Compound & Symmetry & Method & Cell volume per atom [Å3/atom] & measured \\
\hline
Ag2Cu3NiSn2 & No. 160 & MACE-MPA-0 (machine-learned potential) & 16.0 & - \\
O3Y2 & No. 191 & revPBE & 19.0 & O3Y2 (Ia-3): volume = 14.81 Å³/atom (diffraction) \\